Calculated properties

Within LDA, CdInAsTe (space group R3m) is found to have a cell volume per atom of 29.8 Å^3/atom.

Within WC, CdMoN<sub>2</sub> (space group P6<sub>3</sub>/mmc) is found to have an electronic DOS in a window of about ±0.2 eV centered on the Fermi energy of 0.119 states/eV per atom.

Within HISS, BiSb3Te6 (space group Cm) (remark: doubtful: it includes the strain energy of another functional's geometry) is found to have a mixing energy relative to Bi<sub>2</sub>Te<sub>3</sub> and Sb<sub>2</sub>Te<sub>3</sub> in the R3m structure of 0.167 meV per atom.

wurtzite ZnTe (space group P6<sub>3</sub>mc) was studied in r2SCAN, where its cell volume per atom equals 28.6 Å^3/atom. In experiments on it, the volume is 27.59 Å³/atom (diffraction).

Within HSE06, ordered Cd<sub>0.125</sub>Hg<sub>0.375</sub>Zn<sub>0.5</sub>Se (space group P3m1) (in the CdHg<sub>3</sub>Zn<sub>4</sub>S<sub>8</sub> lattice) is found to have a calculated lowest direct band-gap energy E<sub>dir</sub> of 0.912 eV.

ZrTaV<sub>2</sub>Ge<sub>2</sub> (space group P4mm) was studied in WC, where its electronic DOS in a window of about ±0.4 eV centered on the Fermi energy equals 0.512 states/eV per atom.

Within BEEF-vdW, Zr2VMo (space group Fm-3m) (remark: not the ground state) is found to have a cell volume per atom of 19.1 Å^3/atom.

Within r²SCAN+SOC, HfPdAgAl (space group F-43m) (P = 10 GPa) is found to have an electronic DOS in a window of about ±0.2 eV centered on the Fermi energy of 0.357 states/eV per atom and an average electron speed at the Fermi level of 5.433 10⁵ m/s.